DFT results

When BaCu2GeS4 [P3_121] (+1.6% biaxial strain in the (0001) plane, other dimensions held) is calculated with hybrid DFT (HSE06), the calculated E_gap is 2.3 eV. Experiment gives unstrained BaCu2GeS4 (P3121) a band gap of 2.47 eV (powder). We ran DD-PBE0+SOC on kesterite CZGeS (+1% biaxial strain in the (100) plane) and found that its calculated E_gap is 1.6 eV. In experiments on unstrained Cu2ZnGeS4 (I-4), the band gap is 2.07 eV (300 K, optical transmission). When Rb2Cu2TeSe [Amm2] is calculated with DFT (r2SCAN), the calculated E_gap is 1.7 eV. When IrSnSe [P2_1/c] is calculated with HSE12, the calculated E_gap is 1.1 eV. When ZrSSe [P3m1] is calculated with rVV10, the calculated E_gap is 0.6 eV. When ZrSSe (P-3m1) is measured, the band gap is 1.46 eV (single crystal, n-type, approximate). When Al8P5Sb3 [Pm] (+0.75% biaxial strain in the (010) plane) is calculated with B1WC, the calculated E_gap is 1.2 eV. We ran HLE16 on 2H-tungsten(IV) sulfide (-4.5% uniaxial strain along [1-100]) and found that its calculated E_gap is 1.5 eV. Experimentally, unstrained WS2 (2H, P63/mmc) has a band gap of 1.35 eV (bulk). We ran r2SCAN+D3(BJ) on tetragonal molybdenum digermanide and found that its calculated E_gap is 0.0 eV. When MoGe2 (phase not stated) is measured, the band gap is 0 eV (metallic, no gap).